First-principles data

Compound; Space group; Functional; Volume [Å³/atom]; expt.
Ti₄Ir₄SiGe₃; Pm; PBEsol; 14.8; -
Ti₂Ru₆C; Fm3̄m; MS-B86bl; 13.2; -
ScMo₂Al₄; I4/mmm; MS0; 16.5; -
Ni3Ti-type ZrPd₃; -; r2SCAN; 16.0; volume = 15.74 Å³/atom (diffraction)